Calculated properties

DFT (PBEsol) run on intermetallic MoCo₂ [P6₃/mmc] finished: density = 10.19 g cm⁻³, mean NN distance = 2.422 angstrom, unit-cell parameter a = 4.619 angstrom, lattice parameter c = 7.545 angstrom, average of the 16 shortest interatomic distances from the Mo site = 2.737 angstrom
DFT (PBEsol) run on In₂S₃ (indium sulfide) [Cc] finished: density = 4.251 g cm⁻³, mean NN distance = 2.458 angstrom, unit-cell parameter a = 11.97 angstrom, b = 6.936 angstrom, lattice parameter c = 7.350 angstrom, β (conventional cell) = 123.5 deg; vs observed: In2S3 (β, I41/amd): density 4.61 g/cm³
DFT (PBEsol) run on Sc2InGaSe6 [P-6m2] finished: density = 4.927 g cm⁻³, mean NN distance = 2.618 angstrom, unit-cell parameter a = 4.276 angstrom, lattice parameter c = 15.93 angstrom, average Se-site bond length (first coordination sphere) = 2.648 angstrom
DFT (PBEsol) run on rock-salt CsF [Fm-3m], +2% biaxial strain in the (001) plane finished: density = 4.668 g cm⁻³, mean NN distance = 2.940 angstrom, d_min(F–first shell) = 2.940 angstrom, distance from F to its farthest first-shell neighbor = 3.032 angstrom, (001) out-of-plane strain = -1.098 %; vs observed: unstrained CsF (Fm-3m): density 4.64 g/cm³ (single crystal)
DFT (LDA) run on δ-hafnium nitride finished: density = 14.34 g cm⁻³, unit-cell parameter a = 4.467 angstrom, average of the 6 shortest interatomic distances from the Hf site = 2.234 angstrom; vs observed: density 14 g/cm³, a = 4.52 Å (experimental value quoted from Structure Reports)
DFT (PBEsol) run on ordered CuS₀.₅Se₀.₅ [R-3m] finished: density = 6.604 g cm⁻³, mean NN distance = 2.436 angstrom, unit-cell parameter a = 3.477 angstrom, lattice parameter c = 17.16 angstrom, average of the 6 shortest interatomic distances from the Cu site = 2.466 angstrom
DFT (PBEsol) run on hafnium niobium nitride HfNbN₂ [P4/mmm] finished: density = 11.40 g cm⁻³, mean NN distance = 2.215 angstrom, unit-cell parameter a = 3.133 angstrom, lattice parameter c = 4.445 angstrom, average of the 6 shortest interatomic distances from the Hf site = 2.218 angstrom
DFT (PBE) run on MgO (magnesium oxide) [P4₂/mnm] finished: density = 2.634 g cm⁻³, mean NN distance = 1.969 angstrom, unit-cell parameter a = 5.558 angstrom, lattice parameter c = 3.290 angstrom, average of the 4 shortest interatomic distances from the Mg site = 1.992 angstrom; vs observed: MgO (periclase, Fm-3m): density 3.6 g/cm³ (specific gravity)
DFT (PBEsol) run on niobium titanium nitride NbTiN₂ [R3m] finished: density = 5.633 g cm⁻³, mean NN distance = 1.985 angstrom, unit-cell parameter a = 3.254 angstrom, lattice parameter c = 16.27 angstrom, average of the 4 shortest interatomic distances from the Nb site = 2.047 angstrom
DFT (PBEsol) run on CrNbN2 [Imma] finished: density = 7.497 g cm⁻³, mean NN distance = 2.089 angstrom, unit-cell parameter a = 6.047 angstrom, b = 8.529 angstrom, lattice parameter c = 5.942 angstrom
PBE+D3(BJ) run on ordered AlSe₀.₇₅S₀.₂₅ [P3m1] finished: density = 3.291 g cm⁻³, mean NN distance = 2.418 angstrom, unit-cell parameter a = 3.685 angstrom, lattice parameter c = 16.18 angstrom, average of the 4 shortest interatomic distances from the Al site = 2.454 angstrom
DFT (PBEsol) run on Mn5Co3 [I4/mmm] finished: density = 9.123 g cm⁻³, mean NN distance = 2.434 angstrom, unit-cell parameter a = 4.868 angstrom, lattice parameter c = 6.935 angstrom, average of the 12 shortest interatomic distances from the Co site = 2.440 angstrom
DFT (PBE) run on cubic double perovskite Sr₂ZnMoO₆, biaxially strained by -3% in the (110) plane finished: density = 5.770 g cm⁻³, mean NN distance = 2.085 angstrom, d_min(O–first shell) = 1.895 angstrom, distance from O to its farthest first-shell neighbor = 2.086 angstrom, (110) out-of-plane strain = 2.659 %
DFT (PBEsol) run on HfZrCN [R3m] finished: density = 10.20 g cm⁻³, mean NN distance = 2.281 angstrom, unit-cell parameter a = 3.241 angstrom, lattice parameter c = 15.89 angstrom, minimum Zr–neighbor distance d_min = 2.299 angstrom
DFT (PBE) run on CuAl3 [I4/mmm] finished: density = 3.934 g cm⁻³, mean NN distance = 2.783 angstrom, unit-cell parameter a = 3.937 angstrom, lattice parameter c = 7.872 angstrom, average of the 12 shortest interatomic distances from the Cu site = 2.783 angstrom
DFT (PBE) run on mercury tin fluoride Hg₂SnF₆ [P-31m] finished: density = 6.602 g cm⁻³, mean NN distance = 2.366 angstrom, unit-cell parameter a = 6.061 angstrom, lattice parameter c = 5.012 angstrom, average of the 6 shortest interatomic distances from the Hg site = 2.364 angstrom
DFT (PBE) run on CoTe [P63/mmc] finished: density = 8.838 g cm⁻³, mean NN distance = 2.617 angstrom, unit-cell parameter a = 3.909 angstrom, lattice parameter c = 5.296 angstrom, average of the 8 shortest interatomic distances from the Co site = 2.625 angstrom; vs observed: density 8.8 g/cm³ (hexagonal, 298 K), a = 3.9, c = 5.37 Å (NiAs type (B8))
DFT (LDA) run on Al₃PAs₂ [I-4m2] finished: density = 3.341 g cm⁻³, mean NN distance = 2.406 angstrom, unit-cell parameter a = 3.946 angstrom, lattice parameter c = 16.70 angstrom, average of the 4 shortest interatomic distances from the Al site = 2.415 angstrom
DFT (PBEsol) run on hcp calcium [P6₃/mmc] finished: density = 1.632 g cm⁻³, mean NN distance = 3.846 angstrom, unit-cell parameter a = 3.846 angstrom, lattice parameter c = 6.367 angstrom, minimum Ca–neighbor distance d_min = 3.846 angstrom; vs observed: a = 3.988, c = 6.533 Å (hcp); Ca (fcc, Fm-3m): density 1.54 g/cm³ (293 K, macroscopic)
DFT (PBE) run on ordered Sn₀.₅Ge₀.₅Si₂P₄ [Pm] finished: density = 2.983 g cm⁻³, mean NN distance = 2.297 angstrom, unit-cell parameter a = 9.739 angstrom, b = 3.659 angstrom, lattice parameter c = 9.828 angstrom, β (conventional cell) = 118.8 deg
DFT (r2SCAN) run on barium hafnium lead oxide Ba₃HfPb₂O₉ [P4/mmm] finished: density = 8.295 g cm⁻³, mean NN distance = 2.282 angstrom, unit-cell parameter a = 4.248 angstrom, lattice parameter c = 12.74 angstrom, average of the 6 shortest interatomic distances from the Pb site = 2.138 angstrom
DFT (PBE) run on indium aluminum nitride InAl₂N₃ [Immm] finished: density = 5.786 g cm⁻³, mean NN distance = 2.059 angstrom, unit-cell parameter a = 3.018 angstrom, b = 4.371 angstrom, lattice parameter c = 9.174 angstrom, average of the 6 shortest interatomic distances from the In site = 2.249 angstrom
DFT (PBE) run on titanium tantalum germanide TiTaGe₂ [Pmm2] finished: density = 9.328 g cm⁻³, mean NN distance = 2.737 angstrom, unit-cell parameter a = 3.007 angstrom, b = 4.253 angstrom, lattice parameter c = 5.206 angstrom, average of the 12 shortest interatomic distances from the Ge site = 2.876 angstrom
DFT (PBEsol) run on calcium magnesium sulfide CaMgS₂ [Fd-3m] finished: density = 2.699 g cm⁻³, mean NN distance = 2.670 angstrom, unit-cell parameter a = 10.82 angstrom